formula & symmetry & method & remark & atomic volume [Å³/atom] & experimental value \\
\hline
Au3 Cs1 S2 & P$\bar{3}$m1 & PBEsol+D3(BJ) & doubtful: it relaxed to a cell whose proportions differ from the given one's by over 8% & 25.2 & volume = 28.11 Å³/atom (diffraction) \\
Cd2Mg3SSe4 & R3m & MACE-MPA-0 (machine-learned potential) & - & 27.6 & - \\
Ba2 Mg1 S3 & P$\bar{3}$m1 & HSE06 & - & 27.2 & - \\
Al2 In3 Sb6 Ti1 & Pmm2 & r2SCAN & doubtful: the cell isn't fully relaxed & 32.7 & - \\